W2Ti (Cmcm)
functional: GGA-PBEsol
mean atomic volume: 15.6 Å^3/atom

lithium rhodium telluride LiRhTe2 (R-3m)
functional: PET-MAD-S 1.6 (machine-learned potential)
mean atomic volume: 22.6 Å^3/atom

intermetallic Ca2La4CoNi3 (Cm), (001)-plane biaxial strain: -2%
functional: r²SCAN
mean atomic volume: 26.2 Å^3/atom

intermetallic Co6ZnGaPb4 (P6/mmm)
functional: GGA-PBEsol
mean atomic volume: 16.8 Å^3/atom

YZnIn5 (P4/mmm)
functional: r2SCAN+SOC
mean atomic volume: 24.2 Å^3/atom

niobium molybdenum germanide NbMoGe2 (P3m1)
functional: LDA
mean atomic volume: 15.9 Å^3/atom

copper vanadium nitride CuVN2 (R-3m)
functional: BLYP
mean atomic volume: 9.9 Å^3/atom

magnesium mercury selenide Mg3HgSe4 (Cmmm)
functional: vdW-DF3-opt2
mean atomic volume: 21.6 Å^3/atom

Tl2GeS (I-42d)
functional: r2SCAN+SOC
mean atomic volume: 29.9 Å^3/atom

AlInGa4P4Sb2 (C2)
functional: PET-OMat-S (machine-learned potential)
mean atomic volume: 24.6 Å^3/atom

AuIrSe2 (R-3m)
functional: vdW-DF-C09
mean atomic volume: 22.3 Å^3/atom

silver bismuth selenide Ag3BiSe4 (C2/m)
functional: GGA-PBEsol
mean atomic volume: 22.2 Å^3/atom

thortveitite-type scandium disilicate, (100)-plane biaxial strain: +1.5%
functional: mBEEF
mean atomic volume: 11.9 Å^3/atom
experiment: unstrained Sc2Si2O7 (C2/m): volume = 11.47 Å³/atom (diffraction)

TiCrIr6 (P4/mmm)
functional: GGA-PBEsol
mean atomic volume: 13.8 Å^3/atom

WPd3Cu2 (P4/mmm)
functional: MS-PBEl
mean atomic volume: 13.7 Å^3/atom

beryllium telluride (F-43m)
functional: OFR2
mean atomic volume: 22.4 Å^3/atom

TaNiCuAl (F-43m)
functional: GGA-PBEsol
mean atomic volume: 13.3 Å^3/atom

AgGaGeSe4 (I-4), +2.4% [100] uniaxial strain
functional: ωB97X
mean atomic volume: 26.5 Å^3/atom

calcium platinum gallium oxide Ca2PtGaO6 (R-3)
functional: r²SCAN
mean atomic volume: 11.3 Å^3/atom

intermetallic TiIr7 (Fm-3m), (001)-plane biaxial strain: +1%
functional: GGA-PBEsol
mean atomic volume: 14.2 Å^3/atom

BiGaAlAs3 (C2221)
functional: HSE
mean atomic volume: 26.9 Å^3/atom

intermetallic MgZr2Zn (P4/mmm)
functional: LDA
mean atomic volume: 18.6 Å^3/atom

In4TeSeS2 (Cm)
functional: rVV10
mean atomic volume: 31.2 Å^3/atom

xenotime yttrium phosphate
functional: r²SCAN
mean atomic volume: 12.0 Å^3/atom
experiment: volume = 11.87 Å³/atom (diffraction)